NaBa3BiO6 (space group R-3c), +2% uniaxial strain along [1-100] / DFT-LDA / V/N 16.8 Å³/atom
Pb₇Pt₄Sb (space group R3) / PET-MAD-S 1.6 (machine-learned potential) / E_f -0.22 eV per atom
InCd₂N (space group Cmcm) / revPBE / V/N 21.3 Å³/atom
Ta2Nb2VN5 (space group Imm2) / TPSS / average DOS within approximately ±0.2 eV of the Fermi level 0.407 states/eV per atom
Ga3AsP2O12 (space group C2), -0.8% biaxial strain in the (001) plane / r2SCAN meta-GGA / strain energy Es 0.656 meV per atom / average in-plane stress (σxx + σyy)/2 (tensile > 0) -0.590 GPa
4H-zinc monosulfide (space group P6₃mc), started as P63mc (form 2) / DFT (PBE) / E_f -0.80 eV per atom; vs experiment: ZnS (phase not stated): formation enthalpy = -48.5 kcal/mol (298 K)
La₃Si₂N₃O₄ (space group Immm), +1.5% biaxial strain in the (001) plane / DFT (PBE) / maximum first-shell Si–neighbour separation r_max 1.904 Å / out-of-plane strain normal to (001) -1.744 %
Zn₂MgO₃ (space group P3̄m1) / DFT (PBEsol) (remark: without LO-TO splitting) / highest optical phonon frequency at Γ 560 1/cm
C15 Co₂Ti (space group Fd3̄m) / DFT (PBEsol) / V/N 11.7 Å³/atom; vs experiment: volume = 12.55 Å³/atom (diffraction)
Ag₂NiPd (space group Pmmm), +1.6% biaxial strain in the (010) plane, other dimensions held / RPBE / computed VBM–CBM gap 0.00 eV
K2InBiI6 (space group Fm-3m) / DFT (PBEsol) / V/N 46.8 Å³/atom
Sn₇Pt₃ (space group Im3̄m) / r2SCAN meta-GGA / V/N 22.8 Å³/atom
half-Heusler NiErSb, -2.25% biaxial strain in the (001) plane, other dimensions held / DFT (PBEsol) / net magnetization 0.95 μB per atom
Mg2CdZn5O8 (space group R3m) / SCAN (remark: doubtful: it includes the strain energy of another functional's geometry) / E_f -1.88 eV per atom
In3GaSe4, sheet, +1% biaxial strain in its plane / DFT (PBEsol) / E_vac − E_CBM 4.42 eV
Pb₅Mg₃S₇Se (space group R3m), +1.6% biaxial strain in the (0001) plane, other dimensions held / PET-MAD-S 1.6 (machine-learned potential) / strain energy Es 4.724 meV per atom / average in-plane stress (σxx + σyy)/2 (tensile > 0) 1.960 GPa